First-principles data

orthorhombic Hg5Se3Te2 [#44] | Stillinger-Weber (force field) | lowest zone-centre optic mode frequency (negative when imaginary) 34.25 cm⁻¹
HfTiAsP [P-3m1], Pb substituting for As, 1 in 8 | mBEEF | electronic DOS in a window of about ±0.4 eV centered on the Fermi energy 0.380 states/eV per atom
Mg4STe3 [Pmn21], Ga substituting for Mg (site 3 of 3), 1 in 16 | r²SCAN+D3(BJ)-ATM | total magnetic moment per cell 1 Bohr magnetons | largest local magnetic moment (spin contribution) 0.242 Bohr magnetons
cubic LiCu3ZrSe4 [#215] | SevenNet-0 (machine-learned potential) | formation energy -0.72 eV atom⁻¹
monoclinic Hf2Ti2Se5Te3 [#6], two-dimensional crystal, 2L | rVV10 | theoretical energy gap 0.00 eV
monoclinic HfSi2O6 [#15], neutral antisite Si on the Hf sublattice, 36-atom supercell, elemental reference states | HSE06 hybrid DFT (remark: doubtful) | E_f 4.52 eV
Cr3N [P6322], (11-20) surface, 11.5 Å film | r2SCAN meta-GGA | E_surf 3.00 J/m²
CaPdMnGe2 [I-4m2], (100) surface, 8.3 Å film | HSE06 hybrid DFT | net spin moment 0.82 μB/atom
CaLaRh2 [P4/mmm], neutral La-on-Ca antisite, 32-atom cell, from the pure elements | r2SCAN meta-GGA | E_f -0.53 eV
hexagonal SrRh2 [#194], (10-10) facet, 9.3 Å thick | MACE-MPA-0 (machine-learned potential) | E_surf 1.02 J/m²
monoclinic W3GaAl3Ge2 [#5], neutral Al vacancy (next to 3 Ga, 2 Ge and 5 W), supercell size: 27 atoms | r2SCAN meta-GGA | electronic DOS in a window of about ±0.4 eV centered on the Fermi energy 0.277 states/eV per atom
monoclinic La3Ag2Ga4 [#12] | r2SCAN meta-GGA | formation energy -0.62 eV atom⁻¹
BaPt4Al4 [I4/m], (101) surface, 8.2 Å film | r2SCAN meta-GGA | work function φ 3.96 eV
monoclinic FeBi2SnO6 [#14], (010) facet, 9.0 Å thick | r2SCAN meta-GGA | net spin moment 0.40 μB/atom
RbGeSbBr6 [P312], neutral Rb interstitial, 27-atom cell | r2SCAN meta-GGA | total magnetic moment per cell 1 Bohr magnetons
trigonal Ba5Nb4O15 [#164], Ca-for-Nb substitution (3-fold site), substituted fraction x = 1/4 | HSE06 hybrid DFT | unit cell dimension a 5.815 Å | cell parameter along the c axis 12.10 Å | average nearest-neighbor distance at the 3-coordinate dopant site 2.276 Å | relative change in volume per atom 3.233 %
orthorhombic RbBeF3 [#19], (001) facet, 12.5 Å thick | r2SCAN meta-GGA | CBM depth below vacuum 0.35 eV
monoclinic In3Ga3N4As2 [#8] | r²SCAN+SOC | electronic DOS in a window of about ±0.4 eV centered on the Fermi energy 0.067 states/eV per atom
triclinic SiAsS [#2], two-dimensional crystal, 4L | DFT-LDA (remark: doubtful: the cell may not be fully relaxed) | CBM depth below vacuum 4.23 eV
orthorhombic V3Rh2 [#69] | vdW-DF | electronic DOS in a window of about ±0.4 eV centered on the Fermi energy 1.119 states/eV per atom
rutile MoO2 [#136], (101) facet, 7.8 Å thick | DFT-LDA (remark: doubtful) | work function φ 4.39 eV [measured: MoO2 (P21/c): work function 5.9 eV (photoemission spectroscopy)]
CoAuCuSn3 [P-3m1] | PET-OMat-S (machine-learned potential) | bulk elastic modulus 87 GPa
trigonal Mg2Cd4Se5Te [#156], Be-for-Mg substitution (next to 3 Se and 1 Te), substituted fraction x = 1/8 | DFT (PBEsol) | theoretical largest energy gap near the Fermi level 0.222 eV | theoretical occupied-unoccupied gap 0.222 eV
tetragonal Cs2AgF5 [#123], Ba-for-Cs substitution, 12.5% Ba doping | r²SCAN+rVV10 (remark: doubtful: the cells may be in different spin or electronic states, so their differences needn't come from the stated change) | theoretical largest energy gap near the Fermi level 3.800 eV | theoretical occupied-unoccupied gap 0.000 eV
tetragonal Fe13CoIr2 [#123] | DFT (PBEsol) | theoretical energy gap 0.00 eV
orthorhombic TaW3S2Se6 [#25], neutral antisite W on the S sublattice, 24-atom supercell, elemental reference states | r2SCAN meta-GGA (remark: doubtful: it includes the strain energy of another functional's geometry) | E_f 4.92 eV
monoclinic Co3Tl2O8 [#12] | OFR2 | electronic DOS in a window of about ±0.4 eV centered on the Fermi energy 0.642 states/eV per atom | near-E_F spin polarization -27.50 % | largest local magnetic moment (spin contribution) 0.312 Bohr magnetons
tetragonal Cd4STe3 [#115], neutral antisite S on the Te sublattice (site 1 of 2), 32-atom supercell, elemental reference states | HSE06 hybrid DFT (remark: doubtful: it includes the strain energy of another functional's geometry) | E_f -0.24 eV
tetragonal Sc2TiSnN [#123], Fe-for-Sn substitution, 12.5% Fe doping | r2SCAN meta-GGA | near-E_F spin polarization -2.08 % | largest local magnetic moment (spin contribution) 2.801 Bohr magnetons
Fe-langasite Sr3Fe3Si2NbO14 | r2SCAN meta-GGA (remark: not the ground state) | largest local magnetic moment (spin contribution) 3.886 Bohr magnetons [measured: ordered moment 3.87 μB (for Fe, 1.8 K, neutron powder diffraction)]
Ge2SbTe4 [P-1], Cl substituting for Te (5-fold site), 1 in 20 | AM05 (remark: doubtful: it includes the strain energy of another functional's geometry) | ΔE_sub -1.03 eV
orthorhombic BeZnSe2 [#33] | TPSSh | theoretical largest energy gap near the Fermi level 3.415 eV | theoretical occupied-unoccupied gap 3.415 eV